First-principles data

β-GeS2 by r²SCAN -> volume 27.9 Å³ per atom; vs observed: volume 25.78 Å³/atom (diffraction)
T′-Nd2CuO4 by PBE -> lattice constant a 3.975 Å, lattice constant c 12.352 Å; vs observed: a = 3.943, c = 12.155 Å (X-ray powder diffraction)